DFT results

When a Ta_Cr center (site 3 of 3) in trigonal Cr5Ba5O14 (P-3m1, #164) (site fraction 1/5) is calculated with r2SCAN (remark: not the ground state), the a is 5.792 Å, the c lattice constant is 12.19 Å, the mean dopant–neighbour distance over the 4 closest atoms is 1.844 Å and the volume change per atom is 3.934 %.

We ran r2SCAN on a Cl_C center in cubic In2La6CO (Fm-3m, #225) (site fraction 1/4) and found that its a is 10.39 Å, its mean dopant–neighbour distance over the 6 closest atoms is 2.776 Å and its volume change per atom is 1.433 %.

We ran r2SCAN on Au3Cu2 (R-3m) and found that its a is 2.865 Å and its c lattice constant is 32.53 Å.

When rhombohedral AlCdSbSe (R3m, #160) is calculated with HSE06, the a is 4.352 Å, the c lattice constant is 21.24 Å, the ρ_calc is 4.863 g/cm^3, the average nearest-neighbor distance is 2.556 Å and the shortest interatomic contact is 2.431 Å.

When an In_Cd center in tetragonal CdSnSe2 (P4/mmm, #123) (site fraction 1/8) is calculated with r2SCAN, the a is 4.148 Å, the c lattice constant is 5.861 Å, the mean dopant–neighbour distance over the 6 closest atoms is 3.049 Å and the volume change per atom is 0.714 %.

We ran r2SCAN on cubic RuTi3 (Fm-3m, #225) and found that its a is 6.314 Å.

We ran r2SCAN on Br substituting for O (site 3 of 3) in Sr2SnO4 (P42/ncm) (1 in 16) and found that its a is 5.883 Å, its c lattice constant is 12.97 Å, its mean distance between the dopant and the closest atom is 2.740 Å and its volume change per atom is 7.165 %.

In experiments on K4ZnP2 (R-3m), a = 5.664 Å (single crystal, single-crystal X-ray diffraction). We ran PBEsol on K4ZnP2 (R-3m) and found that its a is 5.580 Å, its c lattice constant is 25.94 Å, its ρ_calc is 2.021 g/cm^3, its average nearest-neighbor distance is 2.811 Å and its mean nearest-neighbour (NN) distance of potassium for a coordination number of 9 is 3.558 Å.

Experiment gives ZrTiO4 (orthorhombic, Pbcn) a density of 5.15 g/cm³ (theoretical density from unit cell). We ran PBEsol on ZrTiO4 (P-421m) and found that its a is 4.722 Å, its c lattice constant is 6.194 Å, its ρ_calc is 4.885 g/cm^3, its average nearest-neighbor distance is 1.970 Å and its shortest interatomic contact is 1.938 Å.

We ran r2SCAN on orthorhombic Cu5Ni2Pt (Pbam, #55) and found that its a is 5.106 Å, its lattice parameter b is 10.19 Å and its c lattice constant is 3.597 Å.

We ran r2SCAN on monoclinic Pd3ZrGe3Si (Pm, #6) and found that its a is 6.004 Å, its lattice parameter b is 3.298 Å and its c lattice constant is 6.786 Å.

We ran r2SCAN on a Sc_Ga center in chalcopyrite GaCuTe2 (site fraction 1/8) and found that its a is 6.055 Å, its c lattice constant is 12.10 Å, its mean dopant–neighbour distance over the 4 closest atoms is 2.783 Å and its volume change per atom is 1.452 %.

When trigonal HgScRbF6 (P312, #149) is calculated with HSE06, the a is 5.926 Å.

We ran r2SCAN on Bi substituting for P in ZnSiPAs (I212121) (1 in 8) and found that its a is 5.538 Å, its lattice parameter b is 5.561 Å, its c lattice constant is 10.79 Å, its mean dopant–neighbour distance over the 4 closest atoms is 2.602 Å and its volume change per atom is 3.053 %.

In the lab, CoIn2 (CuMg2 type, Fddd) shows a density of 8.68 g/cm³. We ran PBEsol on CoIn2 (I4/mcm) and found that its a is 6.230 Å, its c lattice constant is 5.645 Å, its ρ_calc is 8.747 g/cm^3, its average nearest-neighbor distance is 2.649 Å and its shortest interatomic contact is 2.649 Å.

We ran r2SCAN on trigonal PdCsO6I (P312, #149) and found that its a is 5.159 Å and its c lattice constant is 6.863 Å.

When a P_Te center (site 1 of 5) in monoclinic Zn2Cd4STe5 (Cm, #8) (site fraction 1/15) is calculated with r2SCAN, the a is 19.38 Å, the lattice parameter b is 4.395 Å, the c lattice constant is 8.852 Å, the mean dopant–neighbour distance over the 4 closest atoms is 2.453 Å and the volume change per atom is -1.893 %.

We ran HSE06 on trigonal Mo2FeKO8 (P-3, #147) and found that its a is 5.686 Å and its c lattice constant is 7.265 Å.

We ran r2SCAN on TaNbRu5Co (P4/mmm) and found that its a is 3.843 Å and its c lattice constant is 7.623 Å.

We ran r2SCAN on trigonal Zn3CuAu2Sc3 (P31m, #157) and found that its a is 7.051 Å and its c lattice constant is 3.638 Å.

We ran r2SCAN on a C_N center in hexagonal HfN (P63/mmc, #194) (site fraction 1/24) and found that its a is 3.149 Å, its c lattice constant is 5.428 Å, its mean dopant–neighbour distance over the 6 closest atoms is 2.260 Å and its volume change per atom is 0.335 %.

We ran r2SCAN on SnHg3S4 (I-42m) and found that its a is 6.069 Å, its c lattice constant is 12.07 Å, its ρ_calc is 6.339 g/cm^3, its average nearest-neighbor distance is 2.600 Å and its shortest interatomic contact is 2.574 Å.

When tetragonal Co2CaP2 (P4/nmm, #129) is calculated with PBEsol, the a is 3.843 Å, the c lattice constant is 9.123 Å, the ρ_calc is 5.419 g/cm^3, the average nearest-neighbor distance is 2.377 Å and the shortest interatomic contact is 2.206 Å.

We ran r2SCAN on a Mo_Cr center in monoclinic Au2Pd3Cr (C2/m, #12) (site fraction 1/6) (remark: not the ground state; doubtful) and found that its a is 4.041 Å, its lattice parameter b is 12.15 Å, its c lattice constant is 7.684 Å, its mean dopant–neighbour distance over the 12 closest atoms is 2.757 Å and its volume change per atom is 0.151 %.

We ran r2SCAN on Tc substituting for Re in Li5ReN4 (Pmmn) (1 in 4) and found that its a is 6.584 Å, its lattice parameter b is 6.667 Å, its c lattice constant is 4.859 Å and its volume change per atom is -0.497 %.

When a Ta_Nb center in tetragonal PtRu2Nb (P4/mmm, #123) (site fraction 1/8) is calculated with r2SCAN, the a is 3.919 Å, the c lattice constant is 3.846 Å, the mean dopant–neighbour distance over the 12 closest atoms is 2.752 Å and the volume change per atom is -0.010 %.

When Zr2PbO2 (I4/mmm) is calculated with r2SCAN, the a is 3.691 Å and the c lattice constant is 11.97 Å.

We ran r2SCAN on monoclinic BiInS2 (C2/m, #12) and found that its a is 17.02 Å, its lattice parameter b is 3.763 Å, its c lattice constant is 6.535 Å, its ρ_calc is 6.204 g/cm^3, its average nearest-neighbor distance is 2.642 Å and its ∠(a, c) of the conventional cell is 97.11 °.

We ran r2SCAN on In4GaAs5 (Cm) and found that its a is 7.376 Å, its lattice parameter b is 21.30 Å, its c lattice constant is 4.256 Å, its ρ_calc is 5.496 g/cm^3, its average nearest-neighbor distance is 2.570 Å and its mean nearest-neighbour (NN) distance of gallium for a coordination number of 4 is 2.492 Å.

We ran r2SCAN on a Se_Sb center (next to 1 Al and 3 In) in triclinic AlIn5As4Sb2 (P1, #1) (site fraction 1/4) and found that its a is 4.395 Å, its lattice parameter b is 7.136 Å, its c lattice constant is 11.50 Å, its mean dopant–neighbour distance over the 4 closest atoms is 2.724 Å and its volume change per atom is -0.474 %.

We ran r2SCAN on Ag substituting for Zn in orthorhombic ZnGeN2 (Pna21) (1 in 8) and found that its a is 5.442 Å, its lattice parameter b is 6.507 Å, its c lattice constant is 5.216 Å, its mean dopant–neighbour distance over the 4 closest atoms is 2.221 Å and its volume change per atom is 1.741 %.

We ran r2SCAN on an O_Cl center (site 1 of 2) in monoclinic VRb2F2Cl4 (C2/m, #12) (site fraction 1/16) and found that its a is 9.140 Å, its lattice parameter b is 10.07 Å, its c lattice constant is 6.679 Å, its mean distance between the dopant and the closest atom is 1.588 Å and its volume change per atom is -0.981 %.